Computed values

| Formula | Space group | System | Method | Remark | Result | lab value |
|---|---|---|---|---|---|---|
| SbScAl2O6 | R3 | - | SevenNet-0 (machine-learned potential) | - | elastic constant C44 68.81 GPa; ν (Hill average) 0.273; longitudinal sound velocity vl (polycrystalline) 6.979 km s⁻¹; speed of sound (shear waves, polycrystal) 3.903 km s⁻¹; Debye characteristic temperature from elastic data 589.2 K | - |
| TiCo₂Ni | P4/mmm, No. 123 | - | MACE-MPA-0 (machine-learned potential) | - | elastic constant C44 154.4 GPa; ν (Hill average) 0.273; longitudinal sound velocity vl (polycrystalline) 6.812 km s⁻¹; speed of sound (shear waves, polycrystal) 3.806 km s⁻¹; Debye characteristic temperature from elastic data 554.7 K | - |
| Ta₃Co₂NiSi₃ | P3m1, No. 156 | - | PET-OMat-S (machine-learned potential) | - | elastic constant C44 52.86 GPa; ν (Hill average) 0.338; longitudinal sound velocity vl (polycrystalline) 5.151 km s⁻¹; speed of sound (shear waves, polycrystal) 2.546 km s⁻¹; Debye characteristic temperature from elastic data 343.7 K | - |
| scandium aluminate | R32, No. 155 | - | MACE-MPA-0 (machine-learned potential) | - | elastic constant C44 88.80 GPa | - |
| Au3Al | Pm-3m | on the lattice of Au3Mg | DFT-PBE | - | elastic constant C44 26.99 GPa; ν (Hill average) 0.422; longitudinal sound velocity vl (polycrystalline) 3.092 km s⁻¹; speed of sound (shear waves, polycrystal) 1.133 km s⁻¹; Debye characteristic temperature from elastic data 146.2 K | - |
| CuFe | P-6m2 | - | EAM (force field) | - | elastic constant C44 25.94 GPa; ν (Hill average) 0.385; longitudinal sound velocity vl (polycrystalline) 4.634 km s⁻¹; speed of sound (shear waves, polycrystal) 2.005 km s⁻¹; Debye characteristic temperature from elastic data 295.0 K | - |
| ordered In₀.₅Al₀.₅O | P6₃/mmc, No. 194 | - | MACE-MPA-0 (machine-learned potential) | - | elastic constant C44 40.90 GPa | - |
| Ge3Si2C | I-4m2 | - | DFT (LDA) | - | elastic constant C44 81.19 GPa; ν (Hill average) 0.234; empirical-model Hv 10.11 GPa; longitudinal sound velocity vl (polycrystalline) 6.523 km s⁻¹; speed of sound (shear waves, polycrystal) 3.845 km s⁻¹; Debye characteristic temperature from elastic data 488.7 K | - |
| ordered AlP₀.₅As₀.₅ | P3m1, No. 156 | - | GFN1-xTB (tight binding) | - | elastic constant C44 26.99 GPa; ν (Hill average) 0.292; empirical-model Hv 4.978 GPa; longitudinal sound velocity vl (polycrystalline) 6.027 km s⁻¹; speed of sound (shear waves, polycrystal) 3.264 km s⁻¹; Debye characteristic temperature from elastic data 390.3 K | - |
| MgSnO₂ | P6̄m2, No. 187 | on the lattice of MgZnO2 | DFT-PBE | - | elastic constant C44 12.84 GPa | - |
| In2GaAlSb4 | R3m | - | PBE+D3(BJ) | - | elastic constant C44 20.93 GPa; ν (Hill average) 0.280; empirical-model Hv 3.549 GPa; longitudinal sound velocity vl (polycrystalline) 3.837 km s⁻¹; speed of sound (shear waves, polycrystal) 2.121 km s⁻¹; Debye characteristic temperature from elastic data 220.9 K | - |
| fcc gold | - | - | DFT (LDA) | - | elastic constant C44 37.35 GPa; ν (Hill average) 0.439; longitudinal sound velocity vl (polycrystalline) 3.407 km s⁻¹; speed of sound (shear waves, polycrystal) 1.128 km s⁻¹; Debye characteristic temperature from elastic data 149.6 K | C44 = 42.3 GPa (single crystal, 298 K), Poisson's ratio = 0.42 (fcc, as drawn), longitudinal speed of sound = 3.2 km/s, transverse speed of sound = 1.2 km/s (approximate), Debye temperature = 165 K (low-temperature value) |
| TaTe4 | P4/mcc | - | DFT-PBEsol | - | elastic constant C44 11.15 GPa | - |
| ordered Ta₀.₅Nb₀.₅N | P3m1, No. 156 | - | PET-MAD-S 1.6 (machine-learned potential) | - | elastic constant C44 43.76 GPa; ν (Hill average) 0.380; longitudinal sound velocity vl (polycrystalline) 5.775 km s⁻¹; speed of sound (shear waves, polycrystal) 2.539 km s⁻¹; Debye characteristic temperature from elastic data 363.4 K | - |
| Al₈P₃NAs₄ | R3m, No. 160 | - | DFT-PBEsol | doubtful | elastic constant C44 38.36 GPa; ν (Hill average) 0.295; empirical-model Hv 5.946 GPa; longitudinal sound velocity vl (polycrystalline) 6.475 km s⁻¹; speed of sound (shear waves, polycrystal) 3.491 km s⁻¹; Debye characteristic temperature from elastic data 427.5 K | - |
| trigonal Te | P3221 | - | PET-MAD-S 1.6 (machine-learned potential) | - | elastic constant C44 22.85 GPa; ν (Hill average) 0.300; longitudinal sound velocity vl (polycrystalline) 2.227 km s⁻¹; speed of sound (shear waves, polycrystal) 1.190 km s⁻¹; Debye characteristic temperature from elastic data 119.2 K | C44 = 31.2 GPa (trigonal, single crystal), Poisson's ratio = 0.33 (hexagonal), longitudinal speed of sound = 2610 m/s, transverse speed of sound = 1.41 km/s (polycrystal, 98% dense, ultrasonic pulse-echo), Debye temperature = 153 K (low-temperature value) |
| fcc Ir | Fm-3m | - | DFT-PBEsol | - | elastic constant C44 285.6 GPa; ν (Hill average) 0.240; longitudinal sound velocity vl (polycrystalline) 5.600 km s⁻¹; speed of sound (shear waves, polycrystal) 3.276 km s⁻¹; Debye characteristic temperature from elastic data 448.3 K | C44 = 256 GPa (single crystal, 300 K), Poisson's ratio = 0.26 (fcc, 298 K, annealed), longitudinal speed of sound = 5.38 km/s (298 K), transverse speed of sound = 3050 m/s (fcc), Debye temperature = 425 K (A1) |
| SnSi₅C₆ | P3m1, No. 156 | - | MACE-MPA-0 (machine-learned potential) | - | elastic constant C44 105.7 GPa | - |
| ordered Sn₀.₅Ge₀.₅S₀.₅Se₀.₅ | P3m1, No. 156 | - | DFT (LDA) | - | elastic constant C44 18.38 GPa; ν (Hill average) 0.282; longitudinal sound velocity vl (polycrystalline) 3.186 km s⁻¹; speed of sound (shear waves, polycrystal) 1.754 km s⁻¹; Debye characteristic temperature from elastic data 203.3 K | - |
| NbRu₂Co₃ | P3m1, No. 156 | - | MACE-MPA-0 (machine-learned potential) | - | elastic constant C44 56.82 GPa | - |
| Li4Mg2PbSn | R-3m | - | SevenNet-l3i5 (machine-learned potential) | - | elastic constant C44 9.69 GPa | - |
| LiNbO3-type MgTiO3 | R3c | - | rigid-ion Morse (force field) | - | elastic constant C44 97.93 GPa; ν (Hill average) 0.274; longitudinal sound velocity vl (polycrystalline) 9.265 km s⁻¹; speed of sound (shear waves, polycrystal) 5.170 km s⁻¹; Debye characteristic temperature from elastic data 788.0 K | MgTiO3 (R-3): Debye temperature = 687 K (from elastic constants, from the density and sound velocities measured by Liebermann); MgTiO3 (ilmenite structure, R-3): longitudinal speed of sound = 8.38 km/s (polycrystal), transverse speed of sound = 4.49 km/s (polycrystal) |
| NaCl-type zirconium monoboride | Fm3̄m, No. 225 | on the lattice of ZrC | DFT-PBE | - | elastic constant C44 60.83 GPa; direction-averaged Drude plasma frequency 7.197 eV; direction-averaged resistivity scaling figure of merit (ρ0λ) 6.762 10⁻¹⁶ Ω m²; ν (Hill average) 0.314; longitudinal sound velocity vl (polycrystalline) 7.774 km s⁻¹; speed of sound (shear waves, polycrystal) 4.048 km s⁻¹ | - |
| YGaAlN₃ | P3m1, No. 156 | - | PET-OMat-S (machine-learned potential) | doubtful: the cell is unstable against strain in DFT | elastic constant C44 12.98 GPa | - |